With MACE-MPA-0 (machine-learned potential), we obtain for orthorhombic perovskite magnesium metagermanate (ε_[001] = +1.5%, uniaxial) an average volume per atom of 9.6 A^3/atom. Measurements on unstrained MgGeO3 (C2/c) find a volume of 10.88 Å³/atom (293 K, diffraction).
With PBE, we obtain for C$_{2}$NbV (space group No. 187) (-1% equibiaxial strain in (0001)) an average volume per atom of 10.1 A^3/atom.
With LDA, we obtain for Li6F5Br (space group P2/m) (remark: doubtful) a m$_{h}$* (harmonic average over directions) of 0.558 m0.
With MACE-MPA-0 (machine-learned potential), we obtain for O$_{4}$SiSn (space group No. 65) (in the unit cell of SnGeO$_{4}$) a compression modulus of 145 GPa.